Computed values

| compound | space group | system | functional | remark | result | lab value |
|---|---|---|---|---|---|---|
| Mo1 Ni3 | Pm-3n | - | LDA | doubtful: it includes the strain energy of another functional's geometry | ΔE relative to I4/mmm 37.78 meV per atom | - |
| L12 TiRh3 | - | +1.5% strain applied along the [001] axis | optB88-vdW | - | cell volume per atom 14.3 Å^3/atom | unstrained TiRh3 (Pm-3m): volume 13.96 Å³/atom (diffraction) |
| I1 O6 Sc1 Sn1 | P312 | (0001) plane strained biaxially by +1.2% | r2SCAN | - | lowest optical phonon frequency at Γ (imaginary shown as negative) 45.32 cm-1; average electronic part of the relative permittivity 4.976; n_avg (long-wavelength limit, mean over directions) 2.231 | - |
| MgHfZn | P4/nmm | - | HISS | - | lowest optical phonon frequency at Γ (imaginary shown as negative) 92.12 cm-1 | - |
| inverse perovskite Ca3SnO | - | (110) plane strained biaxially by +0.75% | LDA | without LO-TO splitting | highest phonon wavenumber at q = 0 (without LO–TO splitting) 322 cm-1 | - |
| Au1 C1 Ni1 Y2 | P4/mmm | with the lattice vectors of Y2NiCuC | r²SCAN+rVV10 | - | total magnetic moment per atom 0.00 Bohr magnetons per atom | - |
| Cu3In2RhO6 | C2/m | - | PET-OMAD-S (machine-learned potential) | - | K_0 142 GPa | - |
| ordered BeSe0.5S0.5 | Imma | - | rVV10 | - | formation energy per atom -0.81 eV/atom | - |
| Cd1 Mg1 S3 Zn1 | R3m | +2% strain applied along the [11-20] axis | mBEEF | - | calculated direct gap E_g,dir 2.543 eV | - |
| Bi1 In1 | P4/nmm | - | optB88-vdW | - | cell volume per atom 32.4 Å^3/atom | volume 29.88 Å³/atom (diffraction) |
| LaAlTe2 | Pm | -3.6% uniaxial strain along [001] | HSE06 | - | maximum distance from Al to its first-shell neighbors 2.833 Å; mean transverse strain ε_trans 0.973 % | - |
| Cd1 Cu1 Ga2 La1 | I-4m2 | - | LAK | - | density of states within about 0.2 eV of the Fermi energy 0.358 states/eV per atom | - |